Mg$_2$CuZnO$_4$ in P4mm, same cell size and shape as Mg$_2$CdZnO$_4$ / GGA-PBE / computed bandgap energy 0.00 eV
B1 RbBr, -3% [001] uniaxial strain, lateral dimensions fixed / r²SCAN+D3(BJ) / computed bandgap energy 5.01 eV; vs experiment: unstrained RbBr (rocksalt, Fm-3m): band gap = 7.4 eV
tetragonal PbTiO$_3$ in P4mm, biaxial ε$_∥$ = -1.6%, (001) plane / GW (G0W0@PBE) / computed bandgap energy 3.35 eV
Ge$_3$Si$_3$N$_8$ in R$\bar{3}$m / PBE+D3(BJ) / computed bandgap energy 2.55 eV
SiGe$_2$N$_4$ in Pm / HSE06@PBE / computed bandgap energy 4.17 eV
Y$_2$HfTiO$_7$ in Cm / r²SCAN0 / computed bandgap energy 5.46 eV
Zn$_6$B$_2$C$_3$O$_3$ in Pmm2 / GGA-PBE / computed bandgap energy 0.00 eV
BaSrPt2As2 in P-3m1, -3% uniaxial strain along [11-20] / GGA-PBE / computed bandgap energy 0.00 eV
Cu$_2$NiAl in F$\bar{4}$3m / GGA-PBE / computed bandgap energy 0.00 eV
CsCu$_2$Cl$_3$ in Cmcm / HSE06 / computed bandgap energy 3.69 eV; vs experiment: CsCu2Cl3 (Cmcm): optical gap = 4.33 eV (film, 90 K, optical absorption)
Nb$_2$Zr$_2$C$_3$N in R$\bar{3}$m / GGA-PBEsol / computed bandgap energy 0.00 eV
HfSnSi$_2$O$_8$ in I$\bar{4}$m2 / HSE06 / computed bandgap energy 4.38 eV